{"compound": "TlSe-type InGaSe2", "space_group": "I4/mcm", "system": "started as I4cm", "method": "DFT (r2SCAN)", "volume [Å³ per atom]": 25.8}
{"compound": "C16H12S2", "space_group": "P21", "method": "rVV10", "volume [Å³ per atom]": 10.2, "expt.": "volume = 10.77 Å³/atom (300 K, diffraction)"}
{"compound": "monoclinic IrSnTe4", "space_group": "P2/m, No. 10", "method": "r2SCAN+D3(BJ)", "volume [Å³ per atom]": 27.2}
{"compound": "4H hexagonal elemental silver", "method": "mBEEF", "volume [Å³ per atom]": 17.5, "expt.": "volume = 18.04 Å³/atom (diffraction)"}
{"compound": "HfCoGe", "space_group": "Pnma", "system": "+0.5% uniaxial strain along [010]", "method": "DFT (r2SCAN)", "volume [Å³ per atom]": 14.9}
{"compound": "rhombohedral Cd3ZnS2Te2", "space_group": "R3m, No. 160", "method": "hybrid DFT (HSE06)", "volume [Å³ per atom]": 28.6}
{"compound": "triclinic C4H10Se", "space_group": "P1, No. 1", "method": "rVV10", "volume [Å³ per atom]": 9.3}
{"compound": "CuNbO3", "space_group": "C2/m", "method": "MACE-MPA-0 (machine-learned potential)", "volume [Å³ per atom]": 14.6, "expt.": "volume = 13.54 Å³/atom (diffraction)"}
{"compound": "MgGaScSe2STe", "space_group": "P1", "method": "hybrid DFT (HSE06)", "volume [Å³ per atom]": 28.5}
{"compound": "tetragonal Ni2TaAl", "space_group": "P4/mmm, No. 123", "method": "DFT-PBEsol", "volume [Å³ per atom]": 12.8}
{"compound": "NiGe", "space_group": "I4/mmm", "method": "DFT-PBEsol", "volume [Å³ per atom]": 13.6, "expt.": "NiGe (Pnma): volume = 13.40 Å³/atom (diffraction)"}
{"compound": "InGa4P3Sb2", "space_group": "Imm2", "method": "DFT-PBEsol", "volume [Å³ per atom]": 24.3}
{"compound": "orthorhombic Y2Sn3", "space_group": "Cmcm, No. 63", "method": "DFT (r2SCAN)", "volume [Å³ per atom]": 28.4}
{"compound": "FeNiF6", "space_group": "R-3", "system": "at 4 GPa", "method": "DFT (r2SCAN)", "volume [Å³ per atom]": 10.7}
{"compound": "monoclinic FePdSe4", "space_group": "P21/c, No. 14", "method": "hybrid DFT (HSE06)", "volume [Å³ per atom]": 18.2}
{"compound": "monoclinic Mo4Mn5CrCo2", "space_group": "C2/m, No. 12", "method": "DFT (r2SCAN)", "volume [Å³ per atom]": 12.1}
{"compound": "tetragonal HgS (mercuric sulfide)", "space_group": "P42/mnm, No. 136", "method": "DFT-PBEsol", "volume [Å³ per atom]": 26.9, "expt.": "HgS (F-43m): volume = 25.05 Å³/atom (diffraction)"}
{"compound": "orthorhombic K2SiAsP", "space_group": "Ima2, No. 46", "method": "DFT-PBEsol", "volume [Å³ per atom]": 27.9}
{"compound": "monoclinic C8H18P2O4", "space_group": "C2/m, No. 12", "method": "r2SCAN+D3(BJ)", "volume [Å³ per atom]": 9.9}
{"compound": "hexagonal Cd3PtGa3Ge2", "space_group": "P-62m, No. 189", "system": "P = 9 GPa", "method": "DFT-PBEsol", "volume [Å³ per atom]": 17.1}
{"compound": "orthorhombic Pt3Au3NiSn", "space_group": "Amm2, No. 38", "method": "DFT (r2SCAN)", "volume [Å³ per atom]": 16.3}
{"compound": "tetragonal Mg2HfZrIr2Ga2", "space_group": "P-4m2, No. 115", "method": "PET-OMat-S (machine-learned potential)", "volume [Å³ per atom]": 17.3}
{"compound": "monoclinic Na5NpO6", "space_group": "C2/m, No. 12", "method": "DFT (r2SCAN)", "volume [Å³ per atom]": 12.8, "expt.": "volume = 13.07 Å³/atom (298 K, diffraction)"}
{"compound": "monoclinic ZrGeO4 (zirconium germanate)", "space_group": "P21/c, No. 14", "method": "MACE-MPA-0 (machine-learned potential)", "volume [Å³ per atom]": 11.4, "expt.": "ZrGeO4 (I41/a): volume = 10.41 Å³/atom (diffraction)"}
{"compound": "trigonal In2Ga3Al3As8", "space_group": "P3m1, No. 156", "method": "DFT-PBEsol", "volume [Å³ per atom]": 24.2}
{"compound": "orthorhombic CoFeBi2O8", "space_group": "Cmmm, No. 65", "system": "P = 1.5 GPa", "method": "DFT (r2SCAN)", "volume [Å³ per atom]": 11.6}
{"compound": "monoclinic BaAl2ZrO6", "space_group": "P21/c, No. 14", "system": "P = 10 GPa", "method": "rigid-ion Morse (force field)", "volume [Å³ per atom]": 12.4}
{"compound": "RuCo2IrRh2Al6", "space_group": "Pmm2", "method": "PET-OMat-S (machine-learned potential)", "volume [Å³ per atom]": 12.9}
{"compound": "trigonal ordered GaTe0.5Se0.5", "space_group": "P-3m1, No. 164", "method": "HSE06+D3", "volume [Å³ per atom]": 28.0}
{"compound": "Pd4Au2Ag3", "space_group": "C2/m", "method": "EAM (force field)", "volume [Å³ per atom]": 15.8}
{"compound": "trigonal Mo2CoNi2Si4", "space_group": "P3m1, No. 156", "method": "DFT (r2SCAN)", "volume [Å³ per atom]": 13.8}
{"compound": "cubic TaFe", "space_group": "Pm-3m, No. 221", "system": "↑↑ spin arrangement", "method": "DFT (LDA)", "volume [Å³ per atom]": 13.5}